When ReSTe (F-43m, no. 216) is calculated with SevenNet-0+D3(BJ) (machine-learned potential), the average volume per atom is 21.2 Å3/atom. Experimentally, it has a volume of 21.19 Å³/atom (diffraction).
When GeSi5 (I-4m2, no. 119) is calculated with DFT-PBE, the computed largest eigenvalue gap in the neighborhood of the Fermi level is 0.593 eV and the computed highest occupied to lowest unoccupied eigenvalue gap is 0.593 eV.
When TiNbO4 (P-421m) is calculated with MACE-MPA-0 (machine-learned potential), the Voigt–Reuss–Hill shear modulus is 73.95 GPa, the E_Hill is 197.0 GPa, the C11 is 250.8 GPa, the C12 is 170.6 GPa, the C13 is 154.0 GPa and the C33 is 300.6 GPa.
We ran DFT-PBEsol on a neutral Sb vacancy (site 1 of 3) in a sheet of Sb3GaSe4Te2 (20-atom cell) (remark: doubtful) and found that its work function φ is 5.15 eV.
When InAgAu3(11-20) surface (P3m1, no. 156) (thickness t = 6.9 Å) is calculated with DFT-PBEsol (remark: doubtful: it includes the strain energy of another functional's geometry), the surface energy is 0.89 J m⁻².
When a (110) slab of FeCo (~10 Å thick) is calculated with DFT-PBEsol, the DOS within ~0.2 eV of EF is 0.662 states/eV per atom, the spin polarisation in the vicinity of the Fermi level is -52.13 % and the highest spin moment of any atom is 2.851 μ_B.
When SnSi3 (Cm, no. 8) is calculated with RPBE, the computed band-gap energy is 0.24 eV.
We ran DFT-PBEsol on Nb4SiGe2Sn3 (Imm2, no. 44) and found that its crystallographic density Dx is 7.279 g cm⁻³, its average nearest-neighbour interatomic distance is 2.587 Å, its unit-cell edge length a is 3.693 Å, its b-axis length is 5.190 Å, its unit-cell edge length c is 21.45 Å and its average distance from Si to its 4 nearest neighbors is 2.519 Å.
We ran PET-OMat-S (machine-learned potential) on a nitrogen-on-sulfur substitution in cobalt antimony sulfide (P213, no. 198) (1-in-8 replacement) and found that its substitution energy E_sub is 2.74 eV.
When NiPdSi2(001) surface (P21/m, no. 11) (thickness t = 5.9 Å) is calculated with DFT-PBEsol, the DOS within ~0.2 eV of EF is 0.554 states/eV per atom.
When a phosphorus-on-sulfur substitution (site 1 of 3) in Mo2S3Se (P3m1, no. 156) (P doping level: 16.7%) is calculated with MS2, the computed highest occupied to lowest unoccupied eigenvalue gap is 0.000 eV.
We ran MACE-MPA-0 (machine-learned potential) on NiPtCo2Al8 (P422) and found that its Voigt–Reuss–Hill shear modulus is 50.69 GPa, its E_Hill is 132.8 GPa, its highest Γ-point phonon frequency of the simulation cell is 351.6 cm^-1, its ΔE_mix vs. I422 PtCoAl4 and I422 NiCoAl4 is 2.509 meV per atom, its isotropic Poisson ratio (VRH) is 0.310 and its longitudinal wave velocity of the polycrystalline aggregate is 5.733 km s⁻¹.
We ran DFT-PBE on In2CS(11-20) surface (R3m, no. 160) (thickness t = 5.8 Å) and found that its electron affinity χ is 4.36 eV.
We ran PET-OMat-S (machine-learned potential) on a neutral calcium vacancy in CaSrGe (Pnma, no. 62) (supercell size: 24 atoms, reference: pure elements) and found that its formation energy E_f is 2.02 eV.
When Sn2Pb3S5 (C2/m, no. 12) is calculated with DFT-r2SCAN, the formation enthalpy is -0.56 eV/atom.
We ran DFT-PBEsol on the (010) surface of BaZrFe4P4 (C2/m) (7.7 Å film) (remark: doubtful) and found that its DOS within ~0.2 eV of EF is 0.864 states/eV per atom.